DFT results

[r2SCAN+U] Co9Cu3O16 (space group #21): mass per unit volume = 6.23 g/cm³, formation energy with respect to competing phases = 5 meV/atom
[r2SCAN meta-GGA] Co3HfMn3Ni (space group #166), (11-20) face: surface energy per unit area = 2.31 J m⁻²
[r2SCAN+U] quadruple perovskite Cu3Fe4NdO12: atomic volume = 10.1 Å^3/atom [experiment: volume 9.92 Å³/atom (300 K, diffraction)]
[r2SCAN meta-GGA] HoIr2 (space group Fd-3m): heat of formation = -0.92 eV per atom